compound, symmetry, system, method, remark, result, lab value
NaYZr2O6, Amm2, at 6 GPa, DFT (LDA), -, calculated lowest direct bandgap 3.674 eV, -
In5N2Sb3, "I-4m2, #119", -, DFT-PBE, -, V/N 26.9 A^3/atom, -
GeSi, "R3, #146", -, DFT-PBE, doubtful, shear modulus (VRH average) 51.73 GPa; Young's modulus (Voigt–Reuss–Hill average) 123.6 GPa; C11 147.7 GPa; C12 36.76 GPa; C13 31.62 GPa; C33 115.7 GPa, -
GaInSSe, -, "two-dimensional (2D) nanosheet, uniaxially strained in-plane by +4.8%, normal to a shortest lattice vector", vdW-DF-cx, doubtful, E_vac − E_CBM 5.11 eV, -
inverse spinel Ga2MgO4, "Imma, #74", -1.6% uniaxial strain parallel to [010], DFT (r2SCAN), -, maximum distance from Ga to its first-shell neighbors 2.003 Å; average transverse strain 0.429 %, -
Al2GaSb3, "P3m1, #156", -, PET-MAD-S 1.6 (machine-learned potential), -, C44 23.35 GPa; Poisson's ratio (Hill) 0.275; estimated Vickers hardness (empirical correlation) 4.022 GPa; polycrystalline P-wave velocity 4.315 km s⁻¹; isotropic aggregate V_S 2.402 km s⁻¹; Debye temperature derived from elastic moduli 258.3 K, -
GeO8Si3, "Pmmm, #47", +1.5% uniaxial strain parallel to [100], DFT (r2SCAN), -, lattice parameter a 2.765 Å; length of lattice vector b 5.960 Å; c-axis length 5.992 Å; mass per unit volume 4.791 g/cc; mean nearest-neighbour (NN) spacing 1.790 Å; min. O–1NN distance 1.760 Å, -
Al3InP4, P-43m, "+1% biaxial strain in the (001) plane, other dimensions held", SevenNet-l3i5 (machine-learned potential), -, lowest zone-center optical phonon frequency (negative if imaginary) 103.4 cm^-1, -
As3GaInY, "C2/m, #12", -, DFT-PBEsol, -, V/N 22.0 A^3/atom, -
Li4Ti3V2O12, P-3, -, PBE+U, -, V/N 10.2 A^3/atom, -
rock-salt InN, Fm-3m, +1.5% uniaxial strain along [001], GFN1-xTB (tight binding), -, V/N 14.5 A^3/atom, unstrained InN (P63mc): volume 15.39 Å³/atom (diffraction)
Fe2Ni, "C2/m, #12", -0.5% equibiaxial strain in (001), MACE-MPA-0 (machine-learned potential), -, "strain energy per atom 0.283 meV per atom; average in-plane normal stress (+ tensile, − compressive) -0.794 GPa", -
BaO9Sn3Sr2, "P-3m1, #164", -, DFT-PBE, -, V/N 14.5 A^3/atom, -
Ge2SeSn2Te3, "Cm, #8", "+1.6% [001] uniaxial strain, lateral dimensions fixed", DFT (r2SCAN), -, harmonic average of the effective mass of holes over crystal directions 0.201 mₑ, -
Al3O6Y, "R3, #146", -, DFT-PBEsol, -, mass per unit volume 4.594 g/cc; mean nearest-neighbour (NN) spacing 1.906 Å; lattice parameter a 5.025 Å; c-axis length 13.18 Å; mean distance d_avg of the 6 nearest atoms from the Y site 2.294 Å, -
CdO2Sn, "P4/nmm, #129", at 1 GPa, DFT (LDA), -, V/N 14.9 A^3/atom, -
Al2AsBSb2, "Cm, #8", -, HSE06@PBE, -, calculated lowest direct bandgap 1.456 eV, -
CaO6PbZr2, "P4/mmm, #123", -, DFT (LDA), -, V/N 13.6 A^3/atom, -
hexagonal BaSe3Zr, -, -, DFT-PBE, -, V/N 29.0 A^3/atom, -
PbGeO2, Cm, -, DFT (LDA), -, calculated lowest direct bandgap 1.546 eV, -
MoSe2, -, "two-dimensional (2D) nanosheet, isotropic in-plane strain of +1.5%", DFT (r2SCAN), -, calculated band gap 0.00 eV, -
MnNiSb, "F-43m, #216", at the lattice parameters of MnPtSb, DFT (r2SCAN), -, density of states within about 0.2 eV of the Fermi energy 0.390 states/eV per atom; mean magnitude of the group velocity on the Fermi surface 6.601 10⁵ m/s; spin polarization around the Fermi energy 37.16 %; maximum local spin moment 4.185 Bohr magnetons, "unstrained MnNiSb (half-Heusler, F-43m): ordered moment 3.85 μB (for Mn, spin moment only, XMCD sum rules)"
Al2LaO6Y, "P4/mmm, #123", +1.6% uniaxial strain parallel to [001], SevenNet-l3i5 (machine-learned potential), without LO-TO splitting, highest optical phonon frequency at Γ 756 cm^-1, -
AlIn5P6, "P-4m2, #115", -, WC, doubtful: it includes the strain energy of another functional's geometry, formation energy from the elements -0.25 eV/atom, -